We ran DFT-r2SCAN on Zr2Cu (I4/mmm) and found that its atomic volume is 19.3 Å^3/atom. Measurements on Zr2Cu (I4/mmm) find a volume of 19.33 Å³/atom (diffraction).

When LiGeBr$_{3}$ (Pnma) is calculated with r2SCAN+rVV10 (remark: without LO-TO splitting), the top zone-centre optical mode is 261 1/cm.

When Lu5PtTe4 (R-3m) is calculated with r2SCAN+rVV10, for the best-conducting or the mean polarisation, the ħω_p of the lowest plasmon (most conductive polarisation or polarisation average) is 16.73 eV.

When LuIr$_{3}$B$_{2}$ (P6/mmm) is calculated with DFT-r2SCAN, the E$_{f}$ is -0.73 eV per atom.

We ran r2SCAN+rVV10 on SnGeO3 (R-3) and found that its computed smallest direct gap is 3.28 eV.

When Sc2ReC2 (C2/m) is calculated with r2SCAN+rVV10, the largest principal plasma frequency is 2.69 eV and the plasma frequency anisotropy ω$_{p}$,max/ω$_{p}$,mid is 1.1.

When Li(H$_{2}$Se)(SeH) (C2/m) is calculated with r2SCAN+rVV10, averaged at 300 K, the avg. m$_{h}$* is 1.27 m₀.

We ran phonons alone in r2SCAN, at 300 K on NiRuBeSi (F$\bar{4}$3m) and found that its r2SCAN electron mean free path at 300 K is 14.7 nm.